Computed values

Q: What does LDA give for MgZnSSe (space group R3m, No. 160) (P = 1.5 GPa)?
A: The mean atomic volume is 21.8 Å^3/atom.

Q: What does HSE06 give for Cd2Be4S3Se3 (space group P3m1, No. 156)?
A: The mean atomic volume is 19.1 Å^3/atom.

Q: What does HSE06 give for NaAgPbSnCl6 (space group R3)?
A: The electron effective mass m* is 0.91 m_e.

Q: What does TM give for SrCaAlNbO6 (space group F-43m)?
A: The ΔEf is -3.12 eV atom⁻¹.

Q: What does PBEsol give for wolframite-type MgMoO4?
A: The total (electronic + ionic) dielectric constant is 15.1.
Experimentally, MgMoO4 (C2/m) has a static permittivity of 7 (polycrystal, microwave measurement).

Task: estimate the r2SCAN+rVV10+SOC result for HfMoPtS6 (space group P3m1, No. 156).
Answer: near-Fermi-level density of states (DOS, window half-width ≈ 0.2 eV) 0.166 states/eV per atom

Q: What does PBE0 give for YScInN3 (space group Imm2)?
A: The calculated band-gap energy is 2.99 eV.

Q: What does HSE06 give for Cd3Hg2Zn3S8 (space group P3m1, No. 156) (under biaxial strain of -3% in the (0001) plane)?
A: The calculated band-gap energy is 1.49 eV.